Calculated properties

* SSeW (P-3m1, trigonal), 2D slab, 3-layer stack: PBE+D3(BJ) calculated band-gap energy 0.89 eV; vs experimental value: SSeW (P3m1): optical gap = 1.9 eV (film, 1 layer, 0 K, photoluminescence)
* AlFe3 (Fm-3m, cubic): SevenNet-l3i5 (machine-learned potential) cell volume per atom 11.9 Å3/atom